DFT results

[GGA-PBEsol] rhodochrosite (manganous carbonate) (remark: not the ground state): V/N = 10.1 Å³/atom; vs measured: volume = 10.32 Å³/atom (diffraction)